Formula, Space group, Case, Theory, Remark, Result, experimental value
tetragonal CoPt2Ni, "I-4m2, no. 119", -, EAM (force field), without LO-TO splitting, highest-frequency Γ mode without LO–TO splitting 233 1/cm, -
CrSi2, I4/mmm, -, GGA-PBEsol, doubtful: it includes the strain energy of another functional's geometry, ΔHf -0.47 eV/atom, "CrSi2 (hexagonal, P6222): formation enthalpy -100.5 kJ/mol (298 K)"
tetragonal Ca2ZnN2, "I4/mmm, no. 139", under uniaxial strain of +2.4% in the [110] direction, HSE06@PBE, -, calculated bandgap 1.81 eV, "Ca2ZnN2 (I4/mmm): optical gap 1.6 eV (roughly, an indirect gap, at 300 K, by diffuse reflectance, on a polycrystal)"
trigonal Al4SbAs3, "P3m1, no. 156", -, DFT-LDA, -, bulk modulus B0 68 GPa, -